* CuSe (space group Cmcm, No. 63), biaxial ε_∥ = -0.8%, (001) plane: DFT (PBEsol) volume 18.7 Å³ per atom [experiment: unstrained CuSe (P63/mmc): volume = 19.31 Å³/atom (diffraction)]
* CsMn2P2 (space group I4/mmm, No. 139), FM ordering: DFT (PBEsol) formation energy -0.52 eV per atom
* TaCo (space group Pm-3m, No. 221): DFT (PBEsol) (remark: not the ground state) volume 14.1 Å³ per atom
* InS, nanosheet, under an in-plane biaxial strain of -0.5%: rSCAN calculated smallest direct gap 2.651 eV
* Ti2CSi (space group Pmm2, No. 25): DFT (PBEsol) density of states within about 0.2 eV of the Fermi level 0.584 states/eV per atom, mean Fermi velocity 2.349 10⁵ m/s
* Ga3AlAs4 (space group Amm2), -1.5% uniaxial strain along [001]: PET-OMat-S+D3(BJ) (machine-learned potential) energy relative to the unstrained cell 1.091 meV/atom, uniaxial stress, positive in tension -1.007 GPa
* La3FeAl2O9 (space group P4/mmm, No. 123): PET-OMat-S (machine-learned potential) lowest optical phonon at the zone centre (negative if imaginary) 71.74 cm⁻¹
* IrCo3 (space group P-6m2, No. 187): DFT (PBE) lattice constant a 2.616 Å, lattice constant c 8.174 Å, density 12.64 g/cm³, mean distance to the nearest neighbour 2.505 Å
* CdHgS2 (space group P3m1, No. 156), biaxial ε_∥ = -0.75%, (0001) plane: DFT (PBEsol) volume 25.0 Å³ per atom
* ScBi2FeO6 (space group R3, No. 146), under biaxial strain of +2.25% in the (0001) plane, other dimensions fixed: PET-OMat-S (machine-learned potential) (remark: not the ground state; without LO-TO splitting) highest zone-center phonon frequency 600 cm⁻¹
* PtPdAu2 (space group P2/m, No. 10), +1.5% [001] uniaxial strain: EAM (force field) volume 15.9 Å³ per atom
* AgInSn2 (space group P-3m1, No. 164): DFT (PBEsol) density 7.554 g/cm³, mean distance to the nearest neighbour 2.853 Å, lattice constant a 4.524 Å, lattice constant c 5.705 Å, mean distance from the Ag site to its 8 nearest neighbours 2.853 Å
* 6H-SiC (space group P63mc, No. 186), initial structure: P63mc: SevenNet-0 (machine-learned potential) volume 10.5 Å³ per atom [experiment: volume = 10.36 Å³/atom (6-layer polytype, diffraction)]
* FeCoMnNi (space group Pmmm, No. 47): DFT (PBEsol) net magnetic moment 1.04 μB per atom [experiment: FeCoMnNi (fcc, Fm-3m): saturation moment per atom = 0.19 μB (as-cast, not at 0 K)]
* MgCd2Zn3O6 (space group P3m1): DFT-LDA (remark: doubtful: it includes the strain energy of another functional's geometry) formation energy -1.65 eV per atom
* Mg3Cd3Zn2O8 (space group Pmm2, No. 25), biaxial ε_∥ = -1.5%, (001) plane: r2SCAN meta-GGA longest distance from Mg to its first shell of neighbours 2.258 Å, strain normal to the (001) plane 1.280 %
* Al2NP (space group R3m, No. 160), under biaxial strain of +3% in the (0001) plane, other dimensions fixed: MACE-MPA-0 (machine-learned potential) (remark: without LO-TO splitting) highest zone-center phonon frequency 624 cm⁻¹
* Al8P3As5 (space group Pm), -1.2% uniaxial strain along [001]: MS2 hole mass (harmonic mean over directions) 0.333 m_e
* Li12TeMoN8 (space group P-4m2, No. 115): DFT (PBEsol) hole mass (harmonic mean over directions) 2.309 m_e
* Sr2FeOsO6 (space group Fm-3m, No. 225), biaxial ε_∥ = +3%, (111) plane: DFT (PBEsol) density of states within about 0.2 eV of the Fermi level 0.730 states/eV per atom, spin polarisation near the Fermi level 29.97 %, largest spin moment on one atom 3.777 μB
* NiWO4 (space group P2/c, No. 13), -3.6% [001] uniaxial strain: r2SCAN meta-GGA largest spin moment on one atom 1.663 μB, energy relative to the unstrained cell 11.33 meV/atom, uniaxial stress, positive in tension -9.125 GPa [experiment: NiWO4 (P2/c): ordered moment = 2.25 μB (for Ni, by neutron diffraction, on a single crystal)]
* Ba2InSbO6 (space group P4/mmm): r2SCAN meta-GGA density 6.975 g/cm³, mean distance to the nearest neighbour 2.184 Å, lattice constant a 4.142 Å, lattice constant c 8.425 Å, mean distance from the Sb site to its 6 nearest neighbours 2.020 Å [experiment: Ba2InSbO6 (tetragonal): density = 7.33 g/cm³]
* Bi2PtSnO6 (space group R-3, No. 148): DFT (PBE) (remark: doubtful: it relaxed to a cell whose proportions differ from the given one's by over 8%) volume 16.6 Å³ per atom
* TaWS2Se2 (space group P3m1): PBE+D3(BJ) volume 19.3 Å³ per atom
* In2BiF (space group P4/nmm, No. 129), biaxial ε_∥ = -1.6%, (001) plane: DFT-LDA density of states within about 0.2 eV of the Fermi level 0.255 states/eV per atom, energy relative to the unstrained cell 3.047 meV/atom, mean in-plane stress, positive in tension -1.304 GPa
* CoSb2 (space group Pa-3, No. 205): PET-OMat-S (machine-learned potential) (remark: without LO-TO splitting) highest zone-center phonon frequency 200 cm⁻¹
* cubic SrVO3 (space group Pm-3m), -1.5% biaxial strain in the (110) plane: DFT (PBE) density 5.446 g/cm³, mean distance to the nearest neighbour 2.075 Å, shortest distance from O to its first shell of neighbours 1.907 Å, longest distance from O to its first shell of neighbours 1.931 Å, strain normal to the (110) plane 0.991 %
* VMoGe4 (space group P21/m, No. 11), -2% [100] uniaxial strain: SevenNet-0 (machine-learned potential) volume 15.7 Å³ per atom
* B1 LuSe: PW91 density of states within about 0.2 eV of the Fermi level 0.499 states/eV per atom, mean Fermi velocity 8.300 10⁵ m/s
* δ′-Ti2N (space group I41/amd, No. 141), biaxial ε_∥ = +3%, (001) plane: PET-OMat-S (machine-learned potential) volume 13.3 Å³ per atom [experiment: unstrained Ti2N (I41/amd): volume = 12.58 Å³/atom (diffraction)]
* SnSi4C5 (space group R3m, No. 160), biaxial ε_∥ = +3.6%, (11-20) plane: GFN1-xTB (tight binding) hole mass (harmonic mean over directions) 1.127 m_e, energy relative to the unstrained cell 39.02 meV/atom, mean in-plane stress, positive in tension 14.18 GPa
* SiGe (space group Cc, No. 9): DFT (PBEsol) calculated smallest direct gap 0.530 eV